Calculated properties

formula & symmetry & case & method & remark & result & measured \\
\hline
W2Mo2S5Se3 & - & I_Se center (site 2 of 3) in a sheet, 11.1% I & DFT-LDA & - & calculated widest gap in the density of states around E_F 1.134 eV; calculated HOMO-LUMO gap 0.172 eV & - \\
Ga2Al4PAs5 & Cm, monoclinic & - & AM05 & - & calculated widest gap in the density of states around E_F 1.095 eV; calculated HOMO-LUMO gap 1.095 eV & - \\
ordered In0.25Ga0.75S & P3m1, trigonal & Al_Ga center (site 2 of 3), 1 in 12 & HSE06@PBE & - & calculated widest gap in the density of states around E_F 2.125 eV; calculated HOMO-LUMO gap 2.125 eV & - \\
indium gallium aluminum nitride InGaAlN3 & P3m1, trigonal & - & HSE & - & calculated widest gap in the density of states around E_F 1.886 eV; calculated HOMO-LUMO gap 1.886 eV & - \\
WSSe & P3m1, trigonal & - & PBE+D3(BJ) & - & calculated widest gap in the density of states around E_F 0.409 eV; calculated HOMO-LUMO gap 0.409 eV & WSSe (P3m1): optical gap 1.84 eV (film, 1 layer, photoluminescence band centre) \\
2H-WSe2 & - & - & r2SCAN+rVV10 & - & calculated widest gap in the density of states around E_F 1.123 eV; calculated HOMO-LUMO gap 1.123 eV & band gap 1.2 eV (n-type) \\
indium sulfide In2S3 & P6_1, hexagonal & - & HSE06@PBE & - & calculated widest gap in the density of states around E_F 2.650 eV; calculated HOMO-LUMO gap 2.650 eV & In2S3 (β, I41/amd): band gap 2.0 eV (direct) \\
ordered In0.4Al0.6As & Cm, monoclinic & Hg_In center, 1 in 6 & GGA-PBEsol & - & calculated widest gap in the density of states around E_F 0.477 eV; calculated HOMO-LUMO gap 0.000 eV & - \\
ordered Hf0.5Zr0.5O2 & P-4m2, tetragonal & - & GGA-PBE & - & calculated widest gap in the density of states around E_F 4.275 eV; calculated HOMO-LUMO gap 4.275 eV & - \\
MgCdZnO3 & P3m1 & neutral Cd-on-Mg antisite, 24-atom cell & HSE06@PBE & - & calculated widest gap in the density of states around E_F 1.788 eV; calculated HOMO-LUMO gap 1.788 eV & - \\
Al2AsPO8 & P222 & - & HSE06@PBE & - & calculated widest gap in the density of states around E_F 5.370 eV; calculated HOMO-LUMO gap 5.370 eV & - \\
Hf3ZrO8 & Pmm2 & neutral Zr interstitial, 24-atom cell & DFT-LDA & - & calculated widest gap in the density of states around E_F 2.382 eV; calculated HOMO-LUMO gap 0.975 eV & - \\
hafnium zirconium titanium oxide HfZrTi2O8 & I-4, tetragonal & - & GGA-PBE & - & calculated widest gap in the density of states around E_F 3.196 eV; calculated HOMO-LUMO gap 3.196 eV & - \\
GaAl2N3 & Cm & - & PBE0 & - & calculated widest gap in the density of states around E_F 5.220 eV; calculated HOMO-LUMO gap 5.220 eV & GaAl2N3 (alloy, P63mc): band gap 4.87 eV (film, optical transmittance and reflectance) \\
SnGeSiN4 & Pm & Ga substituting for Sn (site 1 of 2), 1 in 4 & PBEsol+D3(BJ) & - & calculated widest gap in the density of states around E_F 1.752 eV; calculated HOMO-LUMO gap 0.000 eV & - \\
tin platinum selenide Sn3PtSe8 & P2/m, monoclinic & V_Se^0 center (site 3 of 4), 24-atom cell & PBEsol0 & - & calculated widest gap in the density of states around E_F 1.583 eV; calculated HOMO-LUMO gap 1.583 eV & - \\
GaAl3As4 & Pm & Ge substituting for Al (site 1 of 6), 8.33% Ge & PBE+D3(BJ) & - & calculated widest gap in the density of states around E_F 0.380 eV; calculated HOMO-LUMO gap 0.000 eV & undoped Ga0.25Al0.75As (alloy, F-43m): band gap 2.0 eV (300 K, indirect, Schottky barrier photoresponse) \\
W3MoS4Se4 & Pm, monoclinic & Se_W^0 center (site 1 of 3), 24-atom cell & r2SCANh & doubtful & calculated widest gap in the density of states around E_F 0.490 eV & - \\
Sr2SnS4 & Ama2 & neutral Sr vacancy (8-fold site), 28-atom cell & HSE03 & - & calculated widest gap in the density of states around E_F 3.200 eV; calculated HOMO-LUMO gap 0.000 eV & - \\
InGa3Se3S & P3m1, trigonal & - & PBE+D3(BJ) & - & calculated widest gap in the density of states around E_F 0.716 eV; calculated HOMO-LUMO gap 0.716 eV & - \\
ordered Mg0.25Zn0.75O & Pm, monoclinic & Ni_Zn center (site 2 of 6), 1 in 12 & PBE0 & doubtful: the step to a band edge, which was taken from another method's bands, may not hold here & calculated widest gap in the density of states around E_F 2.478 eV; calculated HOMO-LUMO gap 2.478 eV & Mg0.25Zn0.75O (alloy, wurtzite, P63mc): band gap 3.8 eV (film, 300 K, optical absorption) \\
Sc4SSe3Te2 & - & As_Te center in a sheet, 1 in 4 & HSE & - & calculated widest gap in the density of states around E_F 0.591 eV & - \\
CdZnSSe & Pmc2_1, orthorhombic & S_Se^0 center, 32-atom cell & DFT-LDA & - & calculated widest gap in the density of states around E_F 0.809 eV; calculated HOMO-LUMO gap 0.809 eV & Cd0.5Zn0.5S0.5Se0.5 (wurtzite, P63mc): band gap 2.45 eV (film, 300 K, optical transmission) \\
galena (PbS) & - & - & r²SCAN & - & calculated widest gap in the density of states around E_F 0.765 eV; calculated HOMO-LUMO gap 0.765 eV & band gap 0.4 eV (298 K) \\